Q: What does DFT-PBEsol give for HfMo2N3 (space group P-3m1)?
A: The E_form is -0.81 eV/atom.

Task: estimate the DFT (r2SCAN) result for EuSi3 (space group P4/mmm).
Answer: E_form -0.04 eV/atom

Task: estimate the DFT-PBEsol result for HfTi2SiO8 (space group P2/m).
Answer: E_form -3.11 eV/atom

Task: estimate the DFT (LDA) result for In3V3As8 (space group Pm) (remark: doubtful: it includes the strain energy of another functional's geometry).
Answer: E_form 0.08 eV/atom

Q: What does SevenNet-l3i5 (machine-learned potential) give for MgZn3HfO6 (space group R3m)?
A: The E_form is -2.16 eV/atom.

Task: estimate the r2SCAN+rVV10 result for MoWS3Se (space group Pm).
Answer: E_form -0.95 eV/atom

Q: What does SevenNet-l3i5 (machine-learned potential) give for YTaO4 (space group Cmmm)?
A: The E_form is -3.13 eV/atom.
As measured, YTaO4 (M' monoclinic, P2/c) has a formation enthalpy of -2067 kJ/mol (powder, 298 K, oxide melt solution calorimetry with literature oxide enthalpies).

Task: estimate the DFT (LDA) result for TaWTe4 (space group P-6m2) (remark: doubtful: it includes the strain energy of another functional's geometry).
Answer: E_form -0.20 eV/atom

Task: estimate the PET-OMat-S (machine-learned potential) result for Co3Pb2 (space group R-3m).
Answer: E_form 0.35 eV/atom

Q: What does DFT-PBE give for Dy7Fe4Sn13 (space group P4/m)?
A: The E_form is -0.42 eV/atom.

Q: What does rSCAN give for Ba4PbHf5O15 (space group P4/mmm) (remark: doubtful: it includes the strain energy of another functional's geometry)?
A: The E_form is -3.55 eV/atom.

Q: What does PET-OMAD-S (machine-learned potential) give for Pb5SeTe4 (space group I4/mmm)?
A: The E_form is -0.39 eV/atom.